Computed values

Co4GeSn in P-6m2
functional: MACE-MPA-0 (machine-learned potential)
volume: 12.7 Å^3/atom

ordered CoSi0.5Ge0.5 in P4/mmm, uniaxial [110] strain of -2%
functional: PET-OMat-S (machine-learned potential)
volume: 11.6 Å^3/atom

GaAlCu2S4 in I-4
functional: SevenNet-l3i5 (machine-learned potential)
volume: 18.9 Å^3/atom

BiSbSe3 in R3m
functional: PET-MAD-S 1.6+D3(BJ) (machine-learned potential)
volume: 27.9 Å^3/atom

Na2CO3 (disodium carbonate) in C2/m, biaxially strained by +1% in the (010) plane
functional: DFT (r2SCAN)
volume: 11.3 Å^3/atom
measured: unstrained Na2CO3 (C2/m): volume 11.56 Å³/atom (295 K, diffraction)

HfGeSi4N8 in R3m, biaxially strained by -2% in the (10-10) plane
functional: GFN1-xTB (tight binding)
volume: 9.4 Å^3/atom

ZnAu3 in R-3m
functional: PET-OMat-S (machine-learned potential)
volume: 17.3 Å^3/atom
measured: ZnAu3 (Cmce): volume 16.26 Å³/atom (diffraction)

low cristobalite (silicon(IV) oxide)
functional: PET-OMAD-S (machine-learned potential)
volume: 14.9 Å^3/atom
measured: volume 14.36 Å³/atom (301 K, diffraction)